Computed values

Q: What does r2SCAN+rVV10 give for tetragonal zirconium oxysulfide (space group P4/nmm)?
A: The formation enthalpy is -2.84 eV atom⁻¹.

Q: What does DFT-r2SCAN give for LiNi2ZnH6 (space group P4/mmm)?
A: The ρ_calc is 4.82 g cm⁻³, the energy above the lowest-energy combination of other phases is 138 meV atom⁻¹, the cohesive energy is 2.69 eV atom⁻¹ and the density of states at the Fermi level is 0.18 per eV per atom.

Q: What does DFT-HSE06 give for CaY2HfO6 (space group Cm)?
A: The cell volume per atom is 13.7 A^3/atom.

Task: estimate the DFT-r2SCAN result for rhombohedral perovskite rubidium germanium iodide.
Answer: computed energy band gap 1.18 eV

Q: What does r2SCAN+rVV10 give for Cs2SrSn4Se10 (space group P1)?
A: The ρ_calc is 4.58 g cm⁻³, the energy above the lowest-energy combination of other phases is 79 meV atom⁻¹ and the cohesive energy is 3.45 eV atom⁻¹.

Q: What does DFT-r2SCAN give for Li4CuCl5 (space group C2/m)?
A: The computed energy band gap is 3.81 eV.

Task: estimate the r2SCAN+rVV10 result for alpha-gold monoselenide.
Answer: cell volume per atom 23.6 A^3/atom
As measured, AuSe (C2/m) has a volume of 23.11 Å³/atom (diffraction).

Q: What does DFT-PBE give for Na2(OH)I (space group Pnma)?
A: The bulk modulus K is 11 GPa.

Q: What does DFT-HSE06 give for LiBN2H6 (space group C2)?
A: The cell volume per atom is 8.5 A^3/atom.

Task: estimate the G₀W₀@r2SCAN result for scheelite-type sodium periodate.
Answer: computed difference between the direct and fundamental G0W0 band gaps without excitonic effects 0.02 eV

Task: estimate the DFT-PBE result for Ba2SmMoO6 (space group Fm-3m).
Answer: cell volume per atom 15.6 A^3/atom
As measured, Ba2SmMoO6 (I4/mmm) has a volume of 15.25 Å³/atom (diffraction).

Task: estimate the DFT-r2SCAN result for Be2B6ON6 (space group R-3m) (no spin).
Answer: cell volume per atom 6.2 A^3/atom